Simulation summary

PBEsol+SOC run on Co2Al3 [I4/mmm], at 1.5 GPa finished: density of states within about 0.2 eV of the Fermi level = 0.460 states/eV per atom, largest spin moment on one atom = 0.550 μB, largest orbital moment on one atom, in size = 0.024 μB
r2SCAN run on SnSTe [Cm] finished: density of states within about 0.4 eV of the Fermi level = 0.230 states/eV per atom
MS2 run on AuInGeSe₄ [I-4], on the lattice of AgInGeSe4 (remark: doubtful) finished: hole mass (harmonic mean over directions) = 0.444 m_e
r2SCAN run on WMn₂B₄ [Immm], +4.5% biaxial strain in the (010) plane, other dimensions held (remark: doubtful) finished: energy relative to the unstrained cell = 63.00 meV/atom, mean in-plane stress, positive in tension = 22.80 GPa
r2SCAN run on Ca₂Pt₂In [C2/c] finished: volume = 22.6 Å³/atom
PBEsol run on Sr₄CoNi₃Ga₈ [Cm] finished: formation energy = -0.45 eV/atom
SevenNet-0 (machine-learned potential) run on Pt2AgCu2In [P3m1] (remark: without LO-TO splitting) finished: highest zone-center phonon = 168 cm-1
PBEsol run on Nb₃CrN₄ [R-3m], on the lattice of Hf3CrN4 finished: spin polarisation near the Fermi level = 7.37 %
rev-vdW-DF2 run on CrMn2I6 [C2/m] finished: formation energy = -0.61 eV/atom
SCAN run on ordered Mg₁.₅Cd₀.₅Ag [P4/mmm] (remark: doubtful: the k-mesh, or the interpolation on it, may be too coarse) finished: density of states within about 0.2 eV of the Fermi level = 0.263 states/eV per atom
LDA run on krypton (Kr) [Fm-3m], at 6 GPa finished: hole mass (harmonic mean over directions) = 0.866 m_e
LDA run on NbIr2Al [Fm-3m] finished: density of states within about 0.2 eV of the Fermi level = 1.412 states/eV per atom, mean Fermi velocity = 2.331 10⁵ m/s
PET-MAD-S 1.6 (machine-learned potential) run on V4ZrC4 [I4/m] finished: shear modulus (Hill average) = 118.2 GPa, Young's modulus (Hill average) = 297.0 GPa, elastic constant C11 = 384.1 GPa, elastic constant C12 = 86.12 GPa, elastic constant C13 = 116.4 GPa, elastic constant C33 = 427.7 GPa
SCAN+rVV10 run on C₃H₁₂AlN [R3m], at 3 GPa (remark: doubtful) finished: hole mass (harmonic mean over directions) = 2.225 m_e
HSE06 run on Ag₂ZnSiS₂Te₂ [Cm] finished: calculated band gap = 1.43 eV
r2SCAN+D4 run on C3H6N8 [P-1] finished: calculated smallest direct gap = 4.379 eV
PBEsol0 run on MgCdHg₂S₄ [P3m1], on the lattice of MgCdHg2Se4 finished: calculated band gap = 1.39 eV
r2SCAN run on TiTa₄Re₅ [P4/mmm], on the lattice of TiTa4Mn5 finished: mean distance to the nearest neighbour = 2.616 Å, mean distance from the Re site to its 8 nearest neighbours = 2.624 Å
rev-vdW-DF2 run on Ti₂SnSe₆ [P-31m], +3.6% shear strain between [11-20] and [1-100] finished: density of states within about 0.2 eV of the Fermi level = 0.394 states/eV per atom, energy relative to the unstrained cell = 2.287 meV/atom, shear stress = 0.896 GPa
r2SCAN run on Ti₂TaRu₃ [Cmmm] finished: formation energy = -0.70 eV/atom
PBEsol run on LiZrRhSi [F-43m] finished: static dielectric constant = 28.1
rVV10 run on ZrMoSe₄ [Cm] finished: formation energy = -0.79 eV/atom
OFR2 run on Ag2Al [Cmcm] finished: density of states within about 0.2 eV of the Fermi level = 0.272 states/eV per atom
PET-OMAD-S (machine-learned potential) run on Au₂AgSn₄ [R-3m] finished: lowest optical phonon at the zone centre (negative if imaginary) = 30.78 cm⁻¹
MACE-MPA-0 (machine-learned potential) run on B20 manganese monogermanide, +1.5% uniaxial strain along [001] finished: volume = 13.6 Å³/atom
r2SCAN run on elemental bismuth (Bi) [I4/mmm] finished: volume = 31.3 Å³/atom [measured: Bi (R-3m): volume 34.99 Å³/atom (4 K, diffraction)]
r2SCAN run on Mg₃La₃Pt₂Ni [P-62m] finished: density = 7.484 g/cm³, mean distance to the nearest neighbour = 2.905 Å, lattice constant a = 7.641 Å, lattice constant c = 4.118 Å, mean distance from the Ni site to its 6 nearest neighbours = 2.713 Å
r2SCAN run on LiNbTe₂ [P6₃/mmc] finished: bulk modulus = 54 GPa
PBEsol run on CsLaSn₂O₆ [P4/mmm] finished: formation energy = -2.18 eV/atom
r2SCAN run on Sc₅TiRu₈In₂ [P2/m] finished: volume = 16.1 Å³/atom
HSE06 run on Mg₄CrSTe₄ [I-4] (remark: doubtful: it includes the strain energy of another functional's geometry) finished: formation energy = -0.96 eV/atom
mBJ run on cubic zirconium(IV) oxide finished: calculated band gap = 4.51 eV [measured: band gap 5.8 eV (cubic fluorite, indirect)]